Simulation summary

triclinic Al2GaInSb4 (P1, triclinic), P1-type order, 50% pairs of dissimilar atoms by r2SCAN => cell volume per atom 30.7 Å³/atom
α-AlLiO2, under uniaxial strain of -1.5% in the [0001] direction by PBE => lattice constant a 2.828 Å, c-axis length 14.12 Å, crystal density 3.358 g cm⁻³, average nearest-neighbor distance 1.971 Å, shortest Al–X distance (X in the first shell) 1.927 Å, maximum distance from Al to its first-shell neighbors 1.927 Å [measured: unstrained AlLiO2 (α, NaHF2 type, R-3m): a = 2.801, c = 14.214 Å; unstrained AlLiO2 (α, R-3m): density = 3.41 g/cm³]
zincblende AlAs (F-43m, cubic), -4.5% biaxial strain parallel to (001) by CHGNet 0.3.0+D3(BJ) (machine-learned potential) => cell volume per atom 22.1 Å³/atom [measured: unstrained AlAs (F-43m): volume = 22.67 Å³/atom (diffraction)]
cubic In3Lu (Pm-3m, cubic) by SevenNet-0 (machine-learned potential) => E_f -0.34 eV/atom
Ba2MnOF6 (Cc) by PBE+U => largest local magnetic moment (spin contribution) 3.020 Bohr magnetons
monoclinic ZnMg5O6 (P2/m, monoclinic), under uniaxial strain of -3.6% in the [001] direction by r2SCAN => theoretical band gap 4.35 eV
AlV2C MAX phase by r2SCAN => cell volume per atom 11.9 Å³/atom
full-Heusler AlMn2V by PBEsol (remark: doubtful) => cell volume per atom 11.8 Å³/atom
W3MoIr2Cu2 (Pm) by SevenNet-l3i5 (machine-learned potential) => E_f 0.03 eV/atom
YScN2 (P4/mmm) by LDA => softest optical mode frequency at q = 0 (negative if unstable) -150.2 1/cm
Na6SnWO8 (P2) by PET-MAD-S 1.6 (machine-learned potential) => cell volume per atom 12.1 Å³/atom
orthorhombic AlFeBi2O6 (Pmm2, orthorhombic), +1% biaxial strain parallel to (001) by rev-vdW-DF2 (remark: not the ground state) => cell volume per atom 12.9 Å³/atom
trigonal TiZrTe4 (P-3m1, trigonal) by SevenNet-l3i5 (machine-learned potential) (remark: doubtful: it includes the strain energy of another functional's geometry) => E_f -0.79 eV/atom
orthorhombic AgNaH2O2 (P2_12_12, orthorhombic) by PBEsol (remark: without LO-TO splitting) => highest optical phonon frequency at Γ 3460 1/cm
monoclinic SiGe7 (Cm, monoclinic), at a pressure of 1 GPa by r2SCAN => maximum distance from Ge to its first-shell neighbors 2.459 Å, relative volume change -1.278 %
rhombohedral Al4C3 (R-3m), -1.5% biaxial strain in the (0001) plane by WC => hole effective mass m_h* harmonically averaged over directions 0.752 m_e